crystal & space group & system & experimental value & method & result \\
\hline
RuCu$_{3}$Al$_{6}$ & P3m1 & - & - & PBEsol & elastic constant C33 290.5 GPa; elastic constant C44 73.77 GPa; Poisson's ratio (Hill average) 0.235; longitudinal speed of sound in a polycrystal 6.728 km/s; transverse speed of sound in a polycrystal 3.961 km/s; elastic Debye temperature 532.7 K \\
BaTl$_{2}$Se$_{2}$O$_{8}$ & R-3m & - & - & r2SCAN & elastic constant C33 56.54 GPa; elastic constant C44 14.32 GPa; Poisson's ratio (Hill average) 0.383 \\
zircon-type ZrSiO$_{4}$ & - & - & C33 490 GPa (ultrasonic pulse superposition and phase comparison), C44 113.6 GPa (zircon, single crystal, set iii of three), Poisson's ratio 0.25 (zircon, 298 K), longitudinal speed of sound 8.935 km/s (zircon, single crystal, 298 K, Hill average from single-crystal elastic constants, ultrasonic pulse), transverse speed of sound 4.828 km/s (zircon, single crystal, 298 K, Hill average from single-crystal elastic constants, ultrasonic pulse), Debye temperature 725 K (zircon, from elastic constants) & PBEsol & elastic constant C33 465.4 GPa; elastic constant C44 103.8 GPa; Poisson's ratio (Hill average) 0.301; longitudinal speed of sound in a polycrystal 8.760 km/s; transverse speed of sound in a polycrystal 4.678 km/s; elastic Debye temperature 701.1 K \\
Cs2O & R-3m & on the lattice of Rb2O & - & PBEsol & elastic constant C33 17.36 GPa; elastic constant C44 4.06 GPa; Poisson's ratio (Hill average) 0.342; longitudinal speed of sound in a polycrystal 2.069 km/s; transverse speed of sound in a polycrystal 1.014 km/s; elastic Debye temperature 107.3 K \\
CaCu$_{4}$In$_{2}$Sn & R-3m & - & - & PBEsol & elastic constant C33 61.36 GPa; elastic constant C44 4.76 GPa; Poisson's ratio (Hill average) 0.406; longitudinal speed of sound in a polycrystal 3.240 km/s; transverse speed of sound in a polycrystal 1.290 km/s; elastic Debye temperature 163.3 K \\
ordered CdSnS$_{0.5}$Te$_{1.5}$ & P4/mmm & - & - & PBEsol & elastic constant C33 103.4 GPa; elastic constant C44 14.47 GPa; Poisson's ratio (Hill average) 0.317; longitudinal speed of sound in a polycrystal 3.564 km/s; transverse speed of sound in a polycrystal 1.844 km/s; elastic Debye temperature 204.8 K \\
WB & I4$_{1}$/amd & fixed MnB cell & - & PBEsol & elastic constant C33 1645 GPa; elastic constant C44 501.6 GPa; Poisson's ratio (Hill average) 0.290; longitudinal speed of sound in a polycrystal 8.592 km/s; transverse speed of sound in a polycrystal 4.676 km/s; elastic Debye temperature 776.3 K \\
ZrP$_{2}$O$_{6}$H$_{2}$ & P-3m1 & fixed ZrP$_{2}$O$_{6}$F$_{2}$ cell & - & rev-vdW-DF2 & elastic constant C33 6.19 GPa; elastic constant C44 7.52 GPa; Poisson's ratio (Hill average) 0.211 \\